Computed values

According to r²SCAN+U, Li4Ti9O20 in I41/a has a modulus of rigidity (G) of 47 GPa and a Young's modulus (Y) of 119 GPa.
At the r²SCAN+rVV10 level, TeSe in P1 shows a B0 of 23 GPa.
At the r2SCAN meta-GGA level, the (101) surface of γ-TiAl in P4/mmm shows an E_vac − EF of 4.33 eV.
At the r²SCAN+rVV10 level, Mg4Te3Se in P-4m2 shows a density of 3.70 g/cm³, an energy above the convex hull of competing phases of 19 meV/atom and an E_coh of 3.31 eV/atom.
At the r²SCAN+U level, BaCoTeO6 in P312 shows a largest atom-resolved magnetic moment of 0.96 μ_B, a volume magnetization μ0M of 0.00 T and an energy by which FM order is favored over the best competing order of -1 meV per magnetic atom.
At the r2SCAN meta-GGA level, a (10-10)-oriented surface of NbCu2 intermetallic in P6/mmm shows an E_vac − EF of 5.14 eV.
According to r²SCAN+U+rVV10, strontium vanadium oxide (Sr4V4O11) in Pm has a volume per atom of 12.3 Å3/atom.
According to r2SCAN meta-GGA, NdCu2Al intermetallic in Pnma (remark: 4f moments left out) has a net magnetization of 0.00 μB/atom.
According to r2SCAN meta-GGA, VCo intermetallic in Pm-3m has a Young's modulus (Y) of 269 GPa.
As measured, FeO (Fm-3m) has a formation enthalpy of -272 kJ/mol (powder, tabulated thermochemical value). At the r²SCAN+U level, FeO in I4/mmm shows a formation energy per atom of -1.42 eV/atom.
According to r²SCAN+rVV10, sodium magnesium hydride (Na2MgH4) in I4/mmm has a mean ΔE for complete H2 loss of 1.11 eV per molecule.
According to r2SCAN meta-GGA, molybdenum manganese arsenide (MoMnAs2) in Pmn21 has a modulus of rigidity (G) of 81 GPa and a Young's modulus (Y) of 199 GPa.